Simulation summary

Q: What does r2SCAN meta-GGA give for orthorhombic MgPdPt (#62)?
A: The spectral reflectance R(λ) at 450 nm is 54 %, the spectral reflectance R(λ) at 550 nm is 58 %, the spectral reflectance R(λ) at 633 nm is 61 % and the spectral reflectance R(λ) at 650 nm is 61 %.

Task: estimate the r2SCAN meta-GGA result for Cu3ScS3 (R-3).
Answer: mean atomic volume 16.2 A^3/atom

Q: What does r2SCAN meta-GGA give for orthorhombic La2TiVN5 (#36)?
A: The ΔHf is -1.55 eV/atom.

Task: estimate the r2SCAN meta-GGA result for orthorhombic KNa2AsO4 (#31).
Answer: mean atomic volume 15.4 A^3/atom

Task: estimate the r2SCAN meta-GGA result for Cr2NiPd6 (Fmmm).
Answer: DOS at EF 0.88 per eV per atom

Q: What does r2SCAN meta-GGA give for Ti5InAl4 (P4/mmm)?
A: The real dielectric function ε1(633 nm) is 1.8 and the ε″(633 nm) is 18.

Q: What does r2SCAN meta-GGA give for Ca2Ir2ZnAl (Ibam)?
A: The average Bader charge of Ca is 1.35 e, the average Bader charge of Ir is -2.45 e, the average Bader charge of Zn is 0.26 e and the average Bader charge of Al is 1.95 e.

Task: estimate the r²SCAN+rVV10 result for TaNb2VSe8 (R3m).
Answer: rigidity modulus 27.4 GPa, Young's modulus of elasticity 68.3 GPa, Poisson's ratio (μ) 0.25, density 6.62 g/cc, bulk modulus of elasticity 36.2 GPa and elastic anisotropy (universal index) 3.5

Experiment gives SrCoO3 (cubic perovskite, Pm-3m) a saturation moment per atom of 0.5 μB.
Task: estimate the r²SCAN+U result for rhombohedral strontium cobaltite (#166).
Answer: net magnetic moment μ 0.60 μ_B/atom

Task: estimate the r2SCAN meta-GGA result for tetragonal ZnIn3 (#123).
Answer: free-carrier plasma energy without interband screening 9.83 eV, unscreened plasma energy (minimum over polarisation directions) 9.13 eV, lowest bulk plasmon energy 11.13 eV, quasi-static Q_LSPR (−ε1/ε2) at 633 nm 3.3, solar absorptance αs (opaque) 8 % and visible light transmittance of a 10 nm film 14 %

Task: estimate the r2SCAN meta-GGA result for V7Al (Cmmm).
Answer: Vzz at the Al nucleus -0.79 ×10²¹ V/m², EFG asymmetry parameter η at the Al site 0.21, size of the Al NMR quadrupolar coupling CQ 2.80 MHz and max. NQR freq. (Al) 0.832 MHz

Q: What does r2SCAN meta-GGA give for tetragonal V2AuGa (#129)?
A: The ε″ (interband, 0.5 eV) is 25, the ε″ (interband, 0.75 eV) is 19, the ε″ (interband, 1 eV) is 22, the ε″ (interband, 1.25 eV) is 30, the ε″ (interband, 1.5 eV) is 27 and the ε″ (interband, 2 eV) is 22.